LiGaSe2 (lithium gallium diselenide) (space group Pccm, no. 49)
functional: r2SCAN+D3(BJ)
crystal density: 4.198 g/cm3
average nearest-neighbor distance: 2.470 angstrom
unit cell dimension a: 5.027 angstrom
b-axis lattice constant: 6.078 angstrom
c lattice constant: 6.074 angstrom
measured: LiGaSe2 (Pna21): density 4.24 g/cm³ (single crystal, calculated from X-ray cell)

ordered MgW0.5Mo0.5 (space group P4mm, no. 99)
functional: r²SCAN
crystal density: 7.465 g/cm3
average nearest-neighbor distance: 2.780 angstrom
unit cell dimension a: 3.271 angstrom
c lattice constant: 6.827 angstrom
mean bond length between the Mg site and its 13 nearest neighbours: 3.081 angstrom

TaAg4 (space group C2/m, no. 12)
functional: GGA-PBEsol
crystal density: 12.21 g/cm3
average nearest-neighbor distance: 2.818 angstrom
unit cell dimension a: 8.945 angstrom
b-axis lattice constant: 4.158 angstrom
c lattice constant: 6.325 angstrom
∠(a, c) of the conventional cell: 134.9 degrees

Ga2CuAgO4 (space group P-6m2)
functional: r²SCAN
crystal density: 6.767 g/cm3
average nearest-neighbor distance: 1.955 angstrom
unit cell dimension a: 2.982 angstrom
c lattice constant: 11.94 angstrom
mean bond length between the Ga site and its 6 nearest neighbours: 1.995 angstrom

GeSn2S3Se3 (space group R3, no. 146)
functional: r2SCAN+rVV10
crystal density: 5.039 g/cm3
average nearest-neighbor distance: 2.522 angstrom
unit cell dimension a: 6.356 angstrom
c lattice constant: 18.18 angstrom
mean bond length between the Ge site and its 6 nearest neighbours: 2.507 angstrom

MoCo4Ga3 (space group I4/mmm)
functional: GGA-PBEsol
crystal density: 9.408 g/cm3
average nearest-neighbor distance: 2.484 angstrom
unit cell dimension a: 4.087 angstrom
c lattice constant: 11.43 angstrom
mean bond length between the Mo site and its 8 nearest neighbours: 2.496 angstrom

C2H6I5SeTa (space group Cmc21)
functional: r2SCAN+D3(BJ)
crystal density: 4.128 g/cm3
average nearest-neighbor distance: 1.789 angstrom
unit cell dimension a: 9.171 angstrom
b-axis lattice constant: 12.95 angstrom
c lattice constant: 12.53 angstrom
mean first-shell distance at the I site: 2.706 angstrom

Pb3Hg3S2Te4 (space group P3m1, no. 156)
functional: r²SCAN
crystal density: 6.700 g/cm3
average nearest-neighbor distance: 2.850 angstrom
unit cell dimension a: 4.513 angstrom
c lattice constant: 25.26 angstrom
mean bond length between the Pb site and its 4 nearest neighbours: 3.062 angstrom

α′-CoFe
functional: GGA-PBEsol
crystal density: 8.581 g/cm3
average nearest-neighbor distance: 2.434 angstrom
unit cell dimension a: 2.811 angstrom
shortest interatomic distance involving Co: 2.434 angstrom
measured: density 8.23 g/cm³ (wairauite, calculated from X-ray cell), a = 2.856 Å

Y6In2N (space group Fm-3m, no. 225)
functional: GGA-PBEsol
crystal density: 5.861 g/cm3
average nearest-neighbor distance: 2.575 angstrom
unit cell dimension a: 9.585 angstrom
mean first-shell distance at the Y site: 2.342 angstrom

CoGa2 (space group Fddd, no. 70)
functional: r²SCAN
crystal density: 7.843 g/cm3
average nearest-neighbor distance: 2.414 angstrom
unit cell dimension a: 4.718 angstrom
b-axis lattice constant: 8.795 angstrom
c lattice constant: 16.20 angstrom
mean bond length between the Ga site and its 15 nearest neighbours: 2.906 angstrom

GdAuGe (space group P63/mmc, no. 194)
functional: GGA-PBEsol
crystal density: 11.23 g/cm3
average nearest-neighbor distance: 2.741 angstrom
unit cell dimension a: 4.382 angstrom
c lattice constant: 7.590 angstrom
mean bond length between the Au site and its 3 nearest neighbours: 2.530 angstrom

Cu3AsS4 (space group P-43m, no. 215), under uniaxial strain of +3% in the [001] direction
functional: r²SCAN
crystal density: 4.467 g/cm3
average nearest-neighbor distance: 2.277 angstrom
shortest center-to-vertex distance in the S coordination polyhedron: 2.271 angstrom
maximum distance from S to its first-shell neighbors: 2.303 angstrom
average strain perpendicular to the loading direction: -1.128 %
measured: unstrained Cu3AsS4 (enargite, Pmn21): density 4.464 g/cm³ (natural mineral, near-ideal analysis)

Pt2Se3 (space group Cmcm)
functional: r2SCAN+rVV10
crystal density: 8.891 g/cm3
average nearest-neighbor distance: 2.467 angstrom
unit cell dimension a: 5.588 angstrom
b-axis lattice constant: 13.02 angstrom
c lattice constant: 6.441 angstrom
mean bond length between the Pt site and its 4 nearest neighbours: 2.487 angstrom

Ag2CuInS4 (space group Aem2)
functional: r²SCAN
crystal density: 4.940 g/cm3
average nearest-neighbor distance: 2.366 angstrom
unit cell dimension a: 7.997 angstrom
b-axis lattice constant: 7.887 angstrom
c lattice constant: 11.13 angstrom

La4BiAs2Te (space group Imma)
functional: r²SCAN
crystal density: 6.636 g/cm3
average nearest-neighbor distance: 3.143 angstrom
unit cell dimension a: 9.008 angstrom
b-axis lattice constant: 12.77 angstrom
c lattice constant: 9.066 angstrom